Within PET-OMat-S+D3(BJ) (machine-learned potential), C24H22N2O4 (#2) (at 1.5 gigapascals) is found to have a volume of 8 Å³ per atom. Experimentally, C24H22N2O4 (P-1) at ambient pressure has a volume of 9.49 Å³/atom (293 K, diffraction).
HgGa4As4Se (R3m) was studied in hybrid DFT (HSE06), where its volume equals 24 Å³ per atom.
Sn2AsP (#38) was studied in PET-MAD-S 1.6 (machine-learned potential), where its volume equals 24 Å³ per atom.
CsHI2 (#140) (-1% uniaxial deformation along [100]) was studied in DFT (r2SCAN), where its volume equals 43 Å³ per atom.
Within DFT (r2SCAN), Rb3KIn4P4H4 (#160) is found to have a volume of 25 Å³ per atom.
U2N3I3 (#6) was studied in r2SCAN+rVV10, where its volume equals 23 Å³ per atom.
Ti2GaC MAX phase (P63/mmc) (+1.2% uniaxial strain along [0001]) was studied in DFT (r2SCAN), where its volume equals 14 Å³ per atom.
Within EAM (force field), Pd6Ni (C2/m) is found to have a volume of 14 Å³ per atom.
HfTi5C4 (P3m1) (at 12 GPa) was studied in GFN1-xTB (tight binding), where its volume equals 12 Å³ per atom.
Ti4C2AsSe (P-6m2) was studied in r2SCAN+rVV10, where its volume equals 13 Å³ per atom.
Within DFT (r2SCAN), TiSiGe (P2/c) is found to have a volume of 15 Å³ per atom.
NbW2S3Te3 (#8) (+2.4% (100) biaxial strain) was studied in r2SCAN+D3(BJ), where its volume equals 23 Å³ per atom.
Within MACE-MPA-0 (machine-learned potential), InGa6N4As3 (#160) (-1% (0001) biaxial strain) is found to have a volume of 17 Å³ per atom.
Pt3Ni3VSi2 (#119) (at 6 gigapascals) was studied in DFT-PBEsol, where its volume equals 14 Å³ per atom.
SrZnO2 (#63) was studied in DFT (r2SCAN), where its volume equals 14 Å³ per atom. Experimentally, SrZnO2 (Pnma) has a volume of 13.90 Å³/atom (diffraction).
Ta6FeAl2 (#189) was studied in SOGGA, where its volume equals 16 Å³ per atom.